PBEsol+SOC gives Ti3CN2 (P-3m1) (on the lattice of Hf3CN2) an electronic density of states near the Fermi level (within about 0.2 eV) of 0.496 states/eV per atom.
DFT-PBEsol predicts that In (No. 64) has an electronic density of states near the Fermi level (within about 0.2 eV) of 0.250 states/eV per atom, an average Fermi velocity of 7.123 10⁵ m/s, a ħω_p (directional average) of 5.053 eV and a directionally averaged resistivity–mean free path product of 22.95 10⁻¹⁶ Ω m². Measurements on In (I4/mmm) find a plasma energy of 10.9 eV (unrestricted Drude plus two-Lorentz fit).
DFT-PBE predicts that TaGeSi (P4/nmm) (on the lattice of WGeSi) has an electronic density of states near the Fermi level (within about 0.2 eV) of 0.257 states/eV per atom.
DFT-PBE predicts that Ti2CGe MAX phase (P63/mmc) has an electronic density of states near the Fermi level (within about 0.2 eV) of 0.391 states/eV per atom.
RPBE gives tetragonal LaC2 (No. 139) an electronic density of states near the Fermi level (within about 0.2 eV) of 0.344 states/eV per atom and an average Fermi velocity of 7.029 10⁵ m/s.
DFT-PBE gives PbSe2 (No. 136) an electronic density of states near the Fermi level (within about 0.2 eV) of 0.652 states/eV per atom.
DFT-r2SCAN gives rock-salt ScSe (No. 225) (-0.75% uniaxial strain along [110]) an electronic density of states near the Fermi level (within about 0.2 eV) of 0.599 states/eV per atom, an average Fermi velocity of 6.642 10⁵ m/s, a ħω_p (directional average) of 6.010 eV, a directionally averaged resistivity–mean free path product of 9.589 10⁻¹⁶ Ω m², an elastic strain energy of 0.348 meV per atom and a uniaxial normal stress (compression negative) of -0.694 GPa.
DFT-PBE predicts that MoRuRhAl (No. 99) (on the lattice of NbRuRhAl) has an electronic density of states near the Fermi level (within about 0.2 eV) of 0.813 states/eV per atom and an average Fermi velocity of 3.522 10⁵ m/s.
DFT-PBE predicts that Pd2AuAgSn (P3m1) (on the lattice of Pd2AuInSn) has an electronic density of states near the Fermi level (within about 0.2 eV) of 0.403 states/eV per atom.
DFT-PBEsol predicts that Ti2MoAl5 (No. 123) (remark: doubtful: the average over energy may be far from the value at the Fermi level itself, and can even change the other way) has an electronic density of states near the Fermi level (within about 0.2 eV) of 0.558 states/eV per atom.
DFT-PBEsol gives AlB2-type ScB2 (P6/mmm) an electronic density of states near the Fermi level (within about 0.2 eV) of 0.307 states/eV per atom, an average Fermi velocity of 6.066 10⁵ m/s, a ħω_p (directional average) of 5.666 eV, an unscreened plasma energy in the basal plane of 5.804 eV, a bare c-axis plasma frequency ωp,c of 5.379 eV and a directionally averaged resistivity–mean free path product of 9.668 10⁻¹⁶ Ω m².
DFT-PBEsol gives HfAl3 (No. 221) (on the lattice of HfIr3) an electronic density of states near the Fermi level (within about 0.2 eV) of 0.391 states/eV per atom, an average Fermi velocity of 8.537 10⁵ m/s, a ħω_p (directional average) of 7.524 eV and a directionally averaged resistivity–mean free path product of 8.333 10⁻¹⁶ Ω m².